Computed values

With GGA-PBEsol, we obtain for HfTaMoC3 [P-3m1, trigonal] (at 15 GPa) a volume of 10.6 Å³/atom.
With PET-OMat-S (machine-learned potential), we obtain for TaTi2Al6 [C222] a volume of 16.8 Å³/atom.
Calculations on YScN2 [P4/mmm, tetragonal] (+1.6% uniaxial strain along [110], other dimensions held) with GGA-PBE yield a lowest ω_opt(Γ) (< 0 if imaginary) of -198.1 cm⁻¹.
Calculations on zinc-blende cadmium selenide with MACE-MPA-0 (machine-learned potential) yield a volume of 30.3 Å³/atom. Experiment gives CdSe (P63mc) a volume of 28.05 Å³/atom (diffraction).
With GGA-PBEsol, we obtain for CoPtAgAl [F-43m] (remark: doubtful) an electronic density of states near the Fermi level (within about 0.2 eV) of 0.882 states/eV per atom and a maximum atom-resolved spin moment of 0.859 μ_B.
Calculations on Hf2TiS6 [C2/m, monoclinic] (-2% biaxial strain in the (001) plane) with PBE+D3(BJ) yield a volume of 19.7 Å³/atom.
Calculations on B2NP [P-6m2] with rev-vdW-DF2 yield a GH of 43.69 GPa, a polycrystalline Young's modulus (Hill) of 113.0 GPa, an elastic constant C11 of 438.1 GPa, an elastic constant C12 of 229.0 GPa, an elastic constant C13 of 0.17 GPa and an elastic constant C33 of 32.98 GPa.
With MACE-MPA-0 (machine-learned potential), we obtain for W4Ag [Fmmm, orthorhombic] (-1.2% biaxial strain in the (001) plane) an energy relative to the unstrained structure of 6.549 meV atom⁻¹ and an average in-plane normal stress (+ tensile, − compressive) of -5.482 GPa.
Calculations on In2GaAlO6 [R3] (at 2.5 GPa) with GGA-PBE yield a relative change in volume ΔV/V0 of -1.516 %.
Calculations on GeSiO4 [Cmmm] (-1.5% biaxial strain in the (001) plane) with rigid-ion Morse (force field) yield an energy relative to the unstrained structure of 6.277 meV atom⁻¹ and an average in-plane normal stress (+ tensile, − compressive) of -7.812 GPa.
With optB88-vdW, we obtain for SnPbSi4Ge6 [Pm] (-3% biaxial strain in the (010) plane) a volume of 24.4 Å³/atom.
With r²SCAN, we obtain for WMoO6 [P4/mmm] a calculated Eg^dir of 0.478 eV.